First-principles data

[r2SCAN meta-GGA] NaAg₇Ta₈O₂₄ (space group R3, no. 146): modulus of rigidity (G) = 75 GPa, modulus of elasticity = 196 GPa
[HSE06+D3] KZnInAs₂ (space group Pnma, no. 62): heat of formation = -0.47 eV/atom
[HSE06 hybrid DFT] In₂Te₃S₂ (space group C2/m, no. 12): theoretical band gap = 1.22 eV
[HSE06 hybrid DFT] AlGe₂As (space group I4̄2d, no. 122): theoretical band gap = 0.83 eV
[r2SCAN meta-GGA] BaZn₅ (space group P6/mmm, no. 191): phonon-limited resistivity at 300 K along the most conductive direction (r2SCAN) = 19.86 micro-ohm cm, resistivity anisotropy ρ_max/ρ_min (r2SCAN) = 1.71, Ziman resistivity ρe-ph at T = 77 K (r²SCAN) = 5.70 micro-ohm cm, temperature coefficient of resistivity (TCR) due to electron-phonon scattering at 300 K, calculated with r2SCAN = 0.344 % per K, electron transport lifetime τtr at 300 K (Drude model, r2SCAN) = 6.0 fs, plasma energy ħω_p (r2SCAN) = 5.44 eV
[HSE06 hybrid DFT] AgNbO₃ (silver metaniobate) (space group R3c, no. 161): static εr = 40.9; vs expt.: AgNbO3 (Pbcm): static permittivity = 120 (powder, dielectric measurement at 1 MHz)
[r2SCAN+rVV10] Cs₂Cd₅Sb₄ (space group Cmcm, no. 63): modulus of rigidity (G) = 18 GPa, modulus of elasticity = 45 GPa
[strained cells' stresses (r2SCAN)] WOBr₄ (tungsten tetrabromide oxide) (space group I4, no. 79), temperature: 600, bands: hse06, carriers: holes, doping: 19: longitudinal elastic modulus (AMSET input) = 19 GPa
[r2SCAN meta-GGA] Sc₄Zr₂Si₆O₁₉N₂ (space group C2/m, no. 12): bulk modulus B0 = 177 GPa
[HSE06 hybrid DFT] Sm₂Zr₃O₉ (space group C2, no. 5) (remark: 4f levels left out): theoretical band gap = 5.48 eV
[DFT (PBEsol)] BaCu₃AuTe₂ (105) (space group P4/nmm, no. 129): surface energy σ = 0.55 J/m²
[r2SCAN meta-GGA] body-centered cubic columbium: r2SCAN Fermi-surface spread of the superconducting gap Δk, including any spin-orbit correction = 22 %, London magnetic penetration depth of the defect-free crystal (r2SCAN plus any SOC correction) = 34 nm, ξ0 (clean limit, r2SCAN + any SOC correction) = 16 nm, product λ⟨ω²⟩ of EPC constant and mean square phonon frequency in r2SCAN, with any SOC correction = 368 meV², r2SCAN logarithmically averaged phonon energy ħω_log, with the spin-orbit coupling correction if any = 11.0 meV, thermodynamic critical field Hc at 0 K = 397 mT
[HSE06 hybrid DFT] TlGdTi₂O₆ (space group Cmc2₁, no. 36): theoretical minimum vertical gap between the valence and conduction bands = 3.13 eV, theoretical energy gap including spin-orbit interaction = 2.98 eV
[HSE06 hybrid DFT] Zn₄OS₃ (space group P4̄3m, no. 215): theoretical band gap = 2.29 eV
[r2SCAN meta-GGA] RuBe₃ (101) (space group Pmmn, no. 59): WF = 4.55 eV
[r2SCAN meta-GGA] Li₂Ba₄SrGa₂P₄H₂S₂ (space group Pc, no. 7): net magnetization = 0.00 Bohr magnetons per atom
[r2SCAN meta-GGA] PaOsSb₃ (space group Pbcm, no. 57): largest atomic magnetic moment = 0.45 μB, spontaneous magnetization = 0.00 T, magnitude of the spin polarisation P at the Fermi energy = 0.00 %, energy of the lowest non-ferromagnetic order relative to the ferromagnetic state = -9 meV per magnetic atom
[r2SCAN meta-GGA] Na₅Li₂Te₂ (space group P4/nmm, no. 129): modulus of rigidity (G) = 9 GPa, modulus of elasticity = 22 GPa
[perturbation theory (r2SCAN)] Sr₂CuBi (space group Fm3̄m, no. 225), temperature: 300, bands: hse06, carriers: electrons, doping: 19: ion-clamped dielectric constant passed to AMSET = 31.7
[r2SCAN meta-GGA] AlSiO₂N (010) (space group Cc, no. 9): surface energy σ = 1.75 J/m²
[r2SCAN meta-GGA] LiCd₂ (space group Immm, no. 71): volumetric mass density = 6.74 g/cm^3, energy above the convex hull of competing phases = 12 meV atom⁻¹, atomisation energy per atom = 1.45 eV/atom, electronic density of states at the Fermi level N(EF) = 0.26 per eV per atom
[r2SCAN's bands fitted to HSE06's (with spin-orbit coupling)] Cu₂HgTiTe₄ (space group P4̄2m, no. 111), temperature: 900, bands: hse06, carriers: electrons, doping: 19: electronic band gap used (HSE06 hybrid functional, spin-orbit effects included) = 1.39 eV
[r2SCAN meta-GGA] perovskite potassium metatantalate: theoretical minimum vertical gap between the valence and conduction bands = 3.28 eV; vs expt.: smallest direct gap = 4.35 eV (single crystal, spectroscopic ellipsometry)
[derived from perturbation theory for the dielectric response (r2SCAN)] SrCu₂Sn₂Te₄ (space group Cm, no. 8): average Born effective charge of Sn = 5.39 e, highest principal index of refraction = 4.62